Crystal	Symmetry	Case	Functional	Result
OsGe2	C2/m	(20-1) surface	learned potential, on a structure that it relaxed and DFT didn't	machine-learning force field (MLFF) adsorption energy ΔE<sub>ads</sub> of N at a geometry relaxed only with the MLFF 0.68 eV; machine-learning force field (MLFF) adsorption energy ΔE<sub>ads</sub> of O at a geometry relaxed only with the MLFF 0.77 eV; ΔE_N* − ΔE_O* (ML potential, geometry relaxed by the same potential and not by DFT) -0.08 eV
orthorhombic CGd<sub>2</sub>O<sub>5</sub>	Cmcm	-	an estimate of Ce³⁺'s light (PBEsol ΔSCF and a learned potential's force constants)	estimated Stokes shift for trivalent cerium 0.19 eV; estimated FWHM of each of the two Ce³⁺ emission bands at room temperature 186 meV
cubic N<sub>4</sub>Ti<sub>3</sub>Zr	Pm-3m	-	r²SCAN+rVV10	atomic volume 10.2 A^3/atom
K2Sr2Mg5Ti2Sb6TeO30	P3	-	r²SCAN+rVV10	net magnetic moment μ 0.00 μB/atom